Calculated properties

Sn5Se6 (R-3m, No. 166) | r2SCAN+rVV10 | compression modulus: 41 GPa
V2Ti2AlN3 (P63/mmc, No. 194) | r²SCAN | compression modulus: 211 GPa
FeZr11Sn4O32 (P1) | r²SCAN | compression modulus: 194 GPa
KMn5Se6O18 (C2/c, No. 15) | r2SCAN+U | compression modulus: 51 GPa
Rh2CaSi (Pnma, No. 62) | r²SCAN | compression modulus: 130 GPa
Sn3Zr5 (P63/mcm, No. 193) | LDA | compression modulus: 121 GPa
TaSc4N5 (C2/m, No. 12) | r2SCAN+rVV10 | compression modulus: 245 GPa
Co4Ti4Ge7 (I4/mmm, No. 139) | r²SCAN | compression modulus: 173 GPa
FeCuSr2O6 (Fm-3m, No. 225) | r²SCAN | compression modulus: 158 GPa
CuTa2 (I4/mcm, No. 140) | r²SCAN | compression modulus: 213 GPa
CuLiTe (P4/nmm, No. 129) | r2SCAN+rVV10 | compression modulus: 45 GPa
TiK2O3 (Cmcm, No. 63) | r²SCAN | compression modulus: 62 GPa
V4MgCu3O14 (P1, No. 1) | r2SCAN+U | compression modulus: 76 GPa
Pd6CrTe2 (I4mm, No. 107) | r²SCAN | compression modulus: 108 GPa
BeZnSe2 (I-42d, No. 122) | r2SCAN+rVV10 | compression modulus: 74 GPa
τ7-Al3Fe2Si3 | r²SCAN | compression modulus: 157 GPa
BeKAsO4 (I-4, No. 82) | r²SCAN | compression modulus: 66 GPa
Bi7FeAl8B16O48 (C2, No. 5) | r²SCAN | compression modulus: 31 GPa
Ti3Ge2 (P4/mbm) | PBEsol | compression modulus: 144 GPa
ZnPd2Zr (Pmmn, No. 59) | r²SCAN | compression modulus: 158 GPa
Sc2GeSe (I41/amd, No. 141) | r²SCAN | compression modulus: 82 GPa
SrV10O15 (Cmce) | r2SCAN+U | compression modulus: 172 GPa
CuCa2Ge2 (C2/m, No. 12) | r2SCAN+rVV10 | compression modulus: 64 GPa
Ru15ZnY16O48 (P-1, No. 2) | r²SCAN | compression modulus: 203 GPa
Ti4As2O11 (C2/c, No. 15) | r²SCAN | compression modulus: 102 GPa
EuBaN2 (C2/m, No. 12) | r2SCAN+rVV10 | compression modulus: 48 GPa
PtEr2S (Cmcm, No. 63) | r²SCAN | compression modulus: 104 GPa
cubic quadruple perovskite Mn7CaO12 | r²SCAN | compression modulus: 212 GPa [observed: Mn7CaO12 (rhombohedral quadruple perovskite, R-3): bulk modulus = 190 GPa (single crystal, 300 K, high-pressure single-crystal XRD)]
Sc3Se4 (C2/m, No. 12) | r²SCAN | compression modulus: 59 GPa
alpha-Al2O3 (R-3c, No. 167) | r2SCAN+rVV10 | compression modulus: 260 GPa [observed: bulk modulus = 254 GPa (corundum (α), 300 K, ruby, 0.05 mol% Cr3+, to 9 GPa)]
Al5Ag5Ba2 (Amm2, No. 38) | r²SCAN | compression modulus: 62 GPa
ordered Hf0.5Zr0.5Os (Fm-3m, No. 225) | r2SCAN+rVV10 | compression modulus: 233 GPa